DFT results

trigonal CrLiRbO4 (P31c), F_O (5-fold site), 4.17% F by DD-RSH-CAM (remark: doubtful) -> calculated widest gap near the Fermi level 6.441 eV
monoclinic zirconium germanate (ZrGeO4) (C2/c), Hf_Zr, 1 in 4 by SG4 -> calculated widest gap near the Fermi level 4.003 eV, calculated gap between filled and empty levels 4.003 eV
bixbyite In2O3 (Ia-3), Gd substituting for In (site 2 of 2), 1 in 16 by HSE06 -> calculated widest gap near the Fermi level 2.705 eV, calculated gap between filled and empty levels 2.705 eV, net spin moment of the cell 7 μB, largest spin moment on one atom 6.913 μB [observed: undoped In2O3 (Ia-3): optical gap 3.7 eV (roughly, the onset of strong absorption, above a weak onset, at an unstated temperature)]
rhombohedral Ga3InP2As2 (R3m), Ge_P (next to 3 Ga and 1 In), 1 in 8 by HSE06 -> calculated widest gap near the Fermi level 1.016 eV, calculated gap between filled and empty levels 0.000 eV
Al4P3As (Pmm2), neutral As-on-P antisite (site 1 of 2), 32-atom cell by HSE06 -> calculated widest gap near the Fermi level 2.019 eV, calculated gap between filled and empty levels 2.019 eV
monoclinic SnCoLi2S4 (Pc), neutral Sn_Li (site 1 of 2), 32-atom cell by HSE06 -> calculated widest gap near the Fermi level 1.215 eV, calculated gap between filled and empty levels 1.215 eV, net spin moment of the cell 11 μB, largest spin moment on one atom 2.581 μB [observed: undoped SnCoLi2S4 (monoclinic, Pc): band gap 2.42 eV]
orthorhombic Cu2K4AsSb (Amm2), Te_As, 1 in 4 by HSE06 -> calculated widest gap near the Fermi level 1.388 eV, calculated gap between filled and empty levels 0.000 eV
ST12 germanium by LDA -> calculated widest gap near the Fermi level 0.329 eV, calculated gap between filled and empty levels 0.329 eV
triclinic Zn2BaB2O6 (P-1), Ag_Zn, 1 in 6 by DD-RSH-CAM (remark: doubtful) -> calculated widest gap near the Fermi level 3.824 eV
orthorhombic Ti2PbBaO6 (Amm2), In_Pb, 1 in 4 by HSE06 -> calculated widest gap near the Fermi level 1.713 eV, calculated gap between filled and empty levels 1.688 eV, net spin moment of the cell 1 μB, largest spin moment on one atom 0.238 μB
orthorhombic EuBrI (Pnma), Cl_Br, 1 in 8 by DD-RSH-CAM -> calculated widest gap near the Fermi level 4.375 eV, calculated gap between filled and empty levels 4.375 eV, net spin moment of the cell 56 μB, largest spin moment on one atom 7.001 μB
rhombohedral In2Sb2S3Te3 (R3m) by HSE06+D3(BJ) -> calculated widest gap near the Fermi level 0.799 eV, calculated gap between filled and empty levels 0.799 eV